When ScBiO4 [I-4] is calculated with SevenNet-l3i5+D3(BJ) (machine-learned potential), the volume is 28.3 Å³/atom.
When Ge3 Si1 Sn2 [P3m1] is calculated with PET-OMat-S (machine-learned potential), the volume is 27.3 Å³/atom.
When Pb2 S1 Se1 [P4/nmm] is calculated with r²SCAN+rVV10, the volume is 27.6 Å³/atom.
We ran LAK on Al1 Au1 Se2 [P-3m1] and found that its volume is 21.3 Å³/atom.
When InGaN2 [R3m] is calculated with PET-MAD-S 1.6 (machine-learned potential), the volume is 13.5 Å³/atom.
We ran PET-OMat-S (machine-learned potential) on C8 Nb1 Ta7 [C2/m] (biaxial ε∥ = +2%, (001) plane) and found that its volume is 11.5 Å³/atom.
Experimentally, Bi (R-3m) has a volume of 34.99 Å³/atom (4 K, diffraction). When bismuth (Bi) [P6_3/mmc] is calculated with GGA-PBEsol, the volume is 30.1 Å³/atom.
Experiment gives Ag (Fm-3m) a volume of 17.05 Å³/atom (293 K, diffraction). We ran PET-OMat-S (machine-learned potential) on silver (Ag) [Fm-3m] and found that its volume is 17.9 Å³/atom.
As measured, TaCo2 (Fd-3m) has a volume of 12.59 Å³/atom (diffraction). We ran GGA-PBE on C15 TaCo2 [Fd-3m] and found that its volume is 12.6 Å³/atom.
Measurements on LiNbO3 (R3c) find a volume of 10.55 Å³/atom (diffraction). When LiNbO3 [C2/m] is calculated with DFT-LDA, the volume is 11.4 Å³/atom.
As measured, ZrPtSi (Pnma) has a volume of 16.17 Å³/atom (295 K, diffraction). We ran MACE-MPA-0 (machine-learned potential) on ZrPtSi [F-43m] and found that its volume is 19.1 Å³/atom.
We ran GGA-PBE on Mn1 Na2 Sb2 Zn1 [P-4m2] and found that its volume is 24.5 Å³/atom.
When RuCo [Cm] (-1.5% uniaxial strain along [001]) is calculated with GGA-PBEsol, the volume is 11.7 Å³/atom.
When Ti2Mo2CN [Imm2] (+0.8% biaxial strain in the (100) plane) is calculated with GGA-PBEsol, the volume is 12.4 Å³/atom.
Measurements on unstrained Na2S (Fm-3m) find a volume of 23.39 Å³/atom (diffraction). We ran GGA-PBE on cubic sodium sulfide (biaxial ε∥ = -0.8%, (001) plane) and found that its volume is 23.3 Å³/atom.
When unstrained NbO (Pm-3m) is measured, the volume is 12.44 Å³/atom (diffraction). When niobium monoxide (NbO) [Pm-3m] (biaxial ε∥ = -1%, (001) plane) is calculated with GGA-PBE, the volume is 12.7 Å³/atom.